1. TaWMo2N4 (P3m1), -1.5% uniaxial strain along [0001]: PBEsol cell volume per atom 10.0 Å^3/atom
2. beta-NiZn (Pm-3m): PBE density of states within about 0.2 eV of the Fermi energy 0.598 states/eV per atom, avg. Fermi velocity v_F 4.437 10⁵ m/s
3. orthorhombic MnFeNi2 (Pmmm), -0.75% biaxial strain in the (010) plane: PBEsol longest center-to-vertex distance in the Fe coordination polyhedron 2.480 angstrom, perpendicular strain ε_⊥ along the (010) normal 0.736 %
4. monoclinic ZrMoS5 (Pm), at 4 GPa: LDA cell volume per atom 20.1 Å^3/atom
5. t-tellurium: WC cell volume per atom 31.8 Å^3/atom; vs experiment: volume = 33.99 Å³/atom (diffraction)
6. hexagonal Na6SbBi (P-6m2), +2% uniaxial strain along [0001], other dimensions held: LDA (remark: doubtful: so small a gap may close between the k-points) computed VBM–CBM gap 0.07 eV
7. rhombohedral CoRu3 (R-3m): AM05 (remark: doubtful) cell volume per atom 12.5 Å^3/atom
8. hexagonal boron nitride: PBE computed VBM–CBM gap 3.51 eV; vs experiment: band gap = 5.9 eV (h-BN, approximate)
9. hexagonal Zr4InAlN2 (P-6m2), +2% biaxial strain in the (0001) plane: PBEsol perpendicular strain ε_⊥ along the (0001) normal -1.478 %
10. rhombohedral Ti4CN3 (R-3m), on the lattice of Hf4CN3: PBEsol density of states within about 0.2 eV of the Fermi energy 0.481 states/eV per atom
11. hexagonal CrP (chromium monophosphide) (P6_3/mmc): PBE magnetization M 1.38 μ_B/atom
12. orthorhombic PbSrTi2O6 (Pmm2): PBE (remark: without LO-TO splitting) ω_max(Γ) 749 1/cm
13. Mg2TiGeO6 (R3): SCAN average electron effective mass 1.51 m_e
14. orthorhombic TiWO5 (Amm2), +2.4% biaxial strain in the (001) plane: r2SCAN cell volume per atom 13.4 Å^3/atom
15. trigonal Mg2HgZn3Te6 (P3m1): PBEsol reciprocal of the direction-averaged inverse hole effective mass 0.202 m_e
16. tetragonal Rb3CrF6 (I4/mmm): LDA+U maximum site-projected spin moment 2.807 μB
17. orthorhombic TaWO4 (Cmmm), +2% biaxial strain in the (001) plane: PBE cell volume per atom 12.0 Å^3/atom
18. cubic Li3Zn (Fm-3m): MACE-MPA-0 (machine-learned potential) bulk elastic modulus 19 GPa
19. monoclinic Na3HF2 (C2/m), +0.8% uniaxial strain along [100]: PBE total energy per atom referenced to zero strain 0.171 meV atom⁻¹, tension-positive uniaxial stress 0.480 GPa
20. Ge2TiSbTe5 (P3m1), -1% uniaxial strain along [11-20]: rev-vdW-DF2 maximum site-projected spin moment 0.810 μB, total energy per atom referenced to zero strain 0.573 meV atom⁻¹, tension-positive uniaxial stress -0.571 GPa
21. cubic Ag2VNbO6 (Fm-3m), on the lattice of Na2VNbO6: PBEsol min. optical phonon freq. at Γ (imag. as negative) -312.8 1/cm
22. cubic KTiH3 (Pm-3m), on the lattice of KVH3: r2SCAN maximum site-projected spin moment 1.437 μB
23. monoclinic HfTiSi2O8 (Pm), -1% biaxial strain in the (001) plane: PBE cell parameter a 4.405 angstrom, b lattice parameter 2.888 angstrom, cell parameter along the c axis 9.174 angstrom, mass density 5.841 g/cm³, average nearest-neighbor distance ⟨d_NN⟩ 1.854 angstrom, minimum first-shell distance around Ti 1.910 angstrom
24. tetragonal LaFePtSn2 (I-4m2): PBE mass density 9.091 g/cm³, average nearest-neighbor distance ⟨d_NN⟩ 2.814 angstrom, cell parameter a 4.603 angstrom, cell parameter along the c axis 10.82 angstrom, ⟨d⟩ from the Sn site to its 5 NNs 2.676 angstrom